Computed values

Formula	Symmetry	Case	Functional	Remark	Result	measured
Y6CN2O3	C2/m	-	SevenNet-0 (machine-learned potential)	-	formation energy -2.18 eV per atom	-
VF2Cl2	P2/c	at 3 GPa	MS1	-	magnetic moment 0.20 μB per atom	-
GaAuTe2	P1	(001) plane strained biaxially by -0.5%	HSE06+D3(BJ)	-	calculated band gap 0.85 eV	-
Al4Cu3Ru	Cmmm	-	r²SCAN+SOC	-	formation energy -0.41 eV per atom	-
FeCeGe3	I4mm	-	PET-OMat-S (machine-learned potential)	without LO-TO splitting	highest zone-center phonon 314 cm⁻¹	-
Be2SSe	P-4m2	at 8 GPa	PBEsol	-	volume 14.4 Å³ per atom	-
V3Si	Pm-3m	-	MS-B86bl	-	volume 13.1 Å³ per atom	V3Si (Pm-3n): volume 13.30 Å³/atom (diffraction)
Ag2GeS3	Cc	biaxially strained by +1% in the (010) plane, cell otherwise fixed	r²SCAN	without LO-TO splitting	highest zone-center phonon 407 cm⁻¹	-